Calculated properties

Q: What does PET-OMat-S (machine-learned potential) give for LaNiO2 (space group P4/mmm)?
A: The volume is 13.4 Å³ per atom.

Task: estimate the PET-OMat-S (machine-learned potential) result for ordered Sr₀.₅Ca₀.₅Sb₂ (space group P-1) (-1% biaxial strain in the (001) plane).
Answer: volume 30.6 Å³ per atom

Q: What does GGA-PBEsol give for BaYPt₂ (space group Amm2)?
A: The volume is 25.0 Å³ per atom.

Q: What does GGA-PBEsol give for LaMgNi₂Ga₂ (space group P-3m1)?
A: The volume is 17.6 Å³ per atom.

Q: What does CHGNet 0.3.0 (machine-learned potential) give for Sn₅GeSi₃C₃ (space group Cm) (+1% biaxial strain in the (010) plane)?
A: The volume is 20.6 Å³ per atom.

Task: estimate the MACE-MPA-0 (machine-learned potential) result for Hg₄PbSe₄Te (space group Imm2).
Answer: volume 34.2 Å³ per atom

Measurements on MoNi3 (Pmmn) find a volume of 11.90 Å³/atom (diffraction).
Task: estimate the HSE result for MoNi₃ (space group P6₃/mmc).
Answer: volume 11.5 Å³ per atom

Task: estimate the GFN1-xTB (tight binding) result for In₂Ga₃BP₆ (space group Pmm2).
Answer: volume 21.6 Å³ per atom

Q: What does optPBE-vdW give for Kr (space group Pm-3n) (at 3 GPa)?
A: The volume is 35.9 Å³ per atom.

Q: What does PET-OMat-S+D3(BJ) (machine-learned potential) give for ordered In₀.₇₅Ga₀.₂₅As₀.₂₅P₀.₂₅Sb₀.₅ (space group Cm)?
A: The volume is 29.3 Å³ per atom.

Task: estimate the HSE result for YNi4Al (space group Cmmm).
Answer: volume 13.8 Å³ per atom

Q: What does r²SCAN give for RbLi₂Sb (space group R3m)?
A: The volume is 32.5 Å³ per atom.

Q: What does HSE give for anti-ThCr2Si2-type Er₂BiO₂?
A: The volume is 19.8 Å³ per atom.

When Al2O3 (C2/m) is measured, the volume is 9.37 Å³/atom (diffraction).
Task: estimate the LDA result for theta-Al₂O₃ (space group C2/m).
Answer: volume 9.2 Å³ per atom

Q: What does PBE0+SOC give for AgGa₂AsTe₂ (space group I-4m2)?
A: The volume is 28.0 Å³ per atom.

Q: What does r2SCAN+rVV10 give for VRu2Si (space group Fm-3m) (at 7.5 GPa) (remark: not the ground state)?
A: The volume is 12.5 Å³ per atom.